{"formula": "orthorhombic WFeAl2Si2", "sg": "F222, No. 22", "xc": "DFT-r2SCAN", "volume per atom [A^3/atom]": 13.0}
{"formula": "rhombohedral Zr2CCl", "sg": "R-3m, No. 166", "xc": "r2SCAN+rVV10", "volume per atom [A^3/atom]": 16.4}
{"formula": "tetragonal LiMg2InO4", "sg": "I4/mmm, No. 139", "xc": "r2SCAN+rVV10", "volume per atom [A^3/atom]": 9.9}
{"formula": "triclinic OsNb3Mo2Te8", "sg": "P1, No. 1", "xc": "r2SCAN+rVV10", "volume per atom [A^3/atom]": 26.4}
{"formula": "cubic B4AsP3", "sg": "P-43m, No. 215", "xc": "r2SCAN+rVV10", "volume per atom [A^3/atom]": 12.1}
{"formula": "RbTa8B2Te8", "sg": "Cm", "xc": "DFT-r2SCAN", "volume per atom [A^3/atom]": 27.9}
{"formula": "KBa7Sc4Nb4O24", "sg": "P-43m", "xc": "DFT-r2SCAN", "volume per atom [A^3/atom]": 13.9}
{"formula": "orthorhombic Sr3PbGa8S16", "sg": "Fddd, No. 70", "xc": "DFT-r2SCAN", "volume per atom [A^3/atom]": 23.6}
{"formula": "Li2BiCu4O8", "sg": "P2/c", "xc": "DFT-r2SCAN", "volume per atom [A^3/atom]": 11.6}
{"formula": "Bi2Ga4O9", "sg": "Pbam", "xc": "r2SCANh", "volume per atom [A^3/atom]": 12.9, "measured": "volume 12.96 Å³/atom (diffraction)"}
{"formula": "tetragonal Li2LaAlTe4", "sg": "I-42m, No. 121", "xc": "r2SCAN+rVV10", "volume per atom [A^3/atom]": 28.6}
{"formula": "rhombohedral NaLiIn2Te4", "sg": "R-3m, No. 166", "xc": "r2SCAN+rVV10", "volume per atom [A^3/atom]": 28.3}